Calculated properties

At the LDA level, cubic PbTaO3 (Pm-3m, no. 221) shows a near-Fermi-level density of states (DOS, window half-width ≈ 0.2 eV) of 0.410 states/eV per atom.
At the MACE-MPA-0+D3(BJ) (machine-learned potential) level, trigonal Ge3Ga3Sb3SeS2 (P31m, no. 157) (-2% strain applied along the [11-20] axis) (remark: without LO-TO splitting) shows a highest-frequency Γ mode without LO–TO splitting of 248 1/cm.
According to HSE06+D3(BJ), monoclinic SbAs3S2Se4 (Cm, no. 8) has a theoretical E_gap of 0.86 eV.
At the HSE06 level, β-cristobalite-type germanium dioxide (I-42d, no. 122) shows a theoretical E_gap of 5.74 eV. Experiment gives GeO2 (rutile, P42/mnm) a band gap of 4.68 eV (10 K, optical absorption).
At the LDA level, Tl2HgSiSe4 (I-42m) (at 0.5 GPa) shows a theoretical E_g (direct) of 0.382 eV.
According to PET-OMat-S+D3(BJ) (machine-learned potential), Ga2Al5Sb7 (R3m) has an average volume per atom of 29.0 Å³/atom.
According to LDA, orthorhombic Zr2MgIn (Pmmm, no. 47) (at the lattice parameters of Zr2ZnIn) has a near-Fermi-level density of states (DOS, window half-width ≈ 0.2 eV) of 0.749 states/eV per atom and an average Fermi velocity of 3.267 10⁵ m/s.
According to MS1, cubic ScAgPtZn (F-43m, no. 216) has an average volume per atom of 16.4 Å³/atom.